Computed values

Within PBE+D3(BJ), HfSSe in P3m1 is found to have an average volume per atom of 23.0 A^3/atom.
Within PET-MAD-S 1.6 (machine-learned potential), HgZnSeTe in R3m is found to have an average volume per atom of 28.9 A^3/atom.
Within GGA-PBE, Zr11VO24 in Pmm2 is found to have an average volume per atom of 11.4 A^3/atom.
Na$_2$FBr in Pmmn was studied in CHGNet 0.3.0 (machine-learned potential), where its average volume per atom equals 20.5 A^3/atom.
VPt$_2$Si$_3$ in Pmc2$_1$ ((001) biaxial strain, ε = +3%) was studied in MACE-MPA-0 (machine-learned potential), where its average volume per atom equals 15.0 A^3/atom.
Ge$_3$SnZr$_2$O$_9$ in Cmmm (at 12 gigapascals) was studied in GGA-PBEsol, where its average volume per atom equals 12.6 A^3/atom.
NbW in Pm$\bar{3}$m was studied in GGA-PBE, where its average volume per atom equals 16.9 A^3/atom.
Measurements on AlSb (F-43m) find a volume of 28.86 Å³/atom (diffraction). Within GGA-PBEsol, aluminum antimonide (AlSb) in R$\bar{3}$m is found to have an average volume per atom of 22.3 A^3/atom.
Measurements on CrN (Fm-3m) find a volume of 8.92 Å³/atom (diffraction). Within GGA-PBEsol, chromium nitride (CrN) in I4/mmm is found to have an average volume per atom of 8.4 A^3/atom.
Within r²SCAN, Ge$_7$C in P$\bar{4}$3m is found to have an average volume per atom of 19.9 A^3/atom.
Within PET-OMat-S (machine-learned potential), TiMo$_3$N$_4$ in P$\bar{6}$m2 ((0001) biaxial strain, ε = -0.75%) is found to have an average volume per atom of 9.9 A^3/atom.
Within GGA-PBEsol, YSc$_2$GaN$_4$ in P2/m is found to have an average volume per atom of 11.7 A^3/atom.
MoNbS$_4$ in P$\bar{6}$m2 was studied in PBE+D3(BJ), where its average volume per atom equals 17.9 A^3/atom.
Within r²SCAN, SrAl2ZrO6 in P4/mmm is found to have an average volume per atom of 10.0 A^3/atom.
Within SevenNet-l3i5 (machine-learned potential), Ni$_4$GeSi$_3$ in P2$_1$ (at 10 gigapascals) is found to have an average volume per atom of 11.3 A^3/atom.
Within Stillinger-Weber (force field), Hg$_2$ZnTe$_3$ in Imm2 (-0.75% [100] uniaxial strain) is found to have an average volume per atom of 31.7 A^3/atom.